We ran GGA-PBEsol on FeO (Fm-3m) (-0.5% biaxial strain in the (001) plane) and found that its atomic volume is 9.5 Å^3/atom. When unstrained FeO (Fm-3m) is measured, the volume is 10.12 Å³/atom (298 K, diffraction). When As2AlB3N6 (P3m1, #156) (under 8 GPa) is calculated with GFN1-xTB (tight binding), the atomic volume is 9.5 Å^3/atom. We ran SevenNet-l3i5 (machine-learned potential) on ZnCdO2 (R3m, #160) and found that its atomic volume is 14.6 Å^3/atom. We ran GGA-PBE on Zn3O2S (Imm2, #44) (under 12 GPa) and found that its atomic volume is 13.2 Å^3/atom. When SnHfPb2O6 (Pmm2, #25) is calculated with GGA-PBE, the atomic volume is 14.4 Å^3/atom. When rock-salt titanium carbide (Fm-3m, #225) is calculated with GFN1-xTB (tight binding), the atomic volume is 9.8 Å^3/atom. Measurements on it find a volume of 10.13 Å³/atom (diffraction). When Sc2LuLaO6 (R3, #146) is calculated with GGA-PBEsol, the atomic volume is 14.1 Å^3/atom. When Co3Pd (Fm-3m, #225) is calculated with EAM (force field), the atomic volume is 12.1 Å^3/atom. When AlCu3Pd3Fe (P-4m2, #115) is calculated with GGA-PBEsol, the atomic volume is 13.0 Å^3/atom. When NiAl2 (C2/m) is calculated with EAM (force field), the atomic volume is 13.0 Å^3/atom. When Ga3InN4 (P3m1, #156) is calculated with r²SCAN, the atomic volume is 12.4 Å^3/atom. When Ni2CoRhHo2 (Pnma, #62) is calculated with GGA-PBE, the atomic volume is 16.7 Å^3/atom.